alpha-quartz beryllium fluoride, shear strain of +1.5% between the [11-20] and [0001] directions / PBE / CBM effective mass 0.67 m_0
WPt2Se6, sheet, on the lattice of WPt2S6 / PBE / calculated energy gap 0.0 eV
Ga1 Ni1 Sm1 (Pnma, No. 62) / PBE (remark: 4f levels left out) / calculated E_CBM − E_VBM over the mesh k-points only (may exceed the true Eg, taken as 0 if below 0.1 eV) 0.00 eV
VTaSe4 (P-6m2) / LDA / magnetization M 0.1 Bohr magnetons per atom
SnReSe4 (P-3m1), at 1.5 GPa / rev-vdW-DF2 / V/N 22 Å3/atom
Sn4Se5Te3 (P3m1) / PBE+D3(BJ) / V/N 27 Å3/atom
zinc orthotellurate (Zn3TeO6) (R3, No. 146) / mBJ (remark: doubtful) / direction-averaged hole mass mh (harmonic mean) 2.268 m_0
cobalt disilicide (CoSi2) (P6/mmm, No. 191), under an applied pressure of 4 GPa / r2SCAN / near-Fermi-level density of states (DOS, window half-width ≈ 0.2 eV) 0.854 states/eV per atom / ⟨vF⟩ 3.996 10⁵ m/s
Pt1 S4 Zr1 (P2/m, No. 10), ε_biax = -3% in the (100) plane / HSE06@PBE / calculated energy gap 1.0 eV
As2 Ga1 In2 P1 (I-4m2, No. 119) / PET-MAD-S 1.6 (machine-learned potential) / lowest q = 0 optical phonon frequency ν_opt (minus sign if imaginary) 62.58 cm^-1
Mo2 N6 Nb1 Zr3 (Cm, No. 8), ε_biax = +0.5% in the (010) plane / PBEsol / near-Fermi-level density of states (DOS, window half-width ≈ 0.4 eV) 0.331 states/eV per atom / strain energy per atom 0.988 meV per atom / average in-plane normal stress (+ tensile, − compressive) 2.908 GPa
Cs2 O8 Sc1 Ta2 (P4/mmm, No. 123) / PBE / ΔEf -2.3 eV/atom
Si1 Sn1 (Pmma, No. 51), ε_biax = -2.4% in the (001) plane / SCAN (remark: doubtful) / lowest q = 0 optical phonon frequency ν_opt (minus sign if imaginary) 80.75 cm^-1
Ag1 Cs6 Cu1 O2 (P-6m2, No. 187), ε_biax = -0.5% in the (0001) plane / PBEsol (remark: doubtful) / direction-averaged hole mass mh (harmonic mean) 1.315 m_0
O6 Pb2 Sn1 Zr1 (P4/mmm, No. 123) / B3LYP / calculated smallest direct gap 4.076 eV
Ba2 Cu1 O6 Te1 (I4/m, No. 87), lattice fixed to that of Sr2CuTeO6 / SevenNet-0 (machine-learned potential) / K0 140 GPa
wurtzite cadmium sulphide (P63mc, No. 186), ε_biax = +0.75% in the (0001) plane / PBE+D3 / calculated energy gap 1.1 eV; vs measured: unstrained CdS (greenockite, P63mc): band gap = 2.4 eV
titanium trialuminide (TiAl3) (Cmmm, No. 65) / optB88-vdW / lowest q = 0 optical phonon frequency ν_opt (minus sign if imaginary) 75.02 cm^-1
niobium diboride (NbB2) (P6/mmm, No. 191), under an applied pressure of 16 GPa / PBEsol / calculated energy gap 0.0 eV; vs measured: NbB2 (P6/mmm) at ambient pressure: band gap = 0 eV (a metal, no gap)
Cd2 S3 Se2 Zn3 (R3m, No. 160), -3% [0001] uniaxial strain / r2SCAN / mean lateral strain ε_lat 0.936 %
As1 Cl1 V1 (P3m1, No. 156), ε_biax = +3% in the (0001) plane / PBE+D3(BJ) / near-Fermi-level density of states (DOS, window half-width ≈ 0.2 eV) 0.703 states/eV per atom / degree of spin polarisation around EF 3.82 % / largest single-site spin moment (m_max) 0.487 μB / strain energy per atom 14.23 meV per atom / average in-plane normal stress (+ tensile, − compressive) 4.339 GPa
CsK2ScV2O8 (P-3m1), -2% uniaxial strain along [11-20] / PBE / V/N 17 Å3/atom
Au1 Li1 S2 (P-1, No. 2), P-1 ordering, 64% unlike pairs / PBE / volumetric mass density 5.053 g cm⁻³ / mean NN distance 2.381 Å / cell parameter a 6.662 Å / b 6.667 Å / c-axis length 9.107 Å
Al1 Ga1 In2 O6 (R3, No. 146) / SevenNet-l3i5 (machine-learned potential) / ΔEf -2.0 eV/atom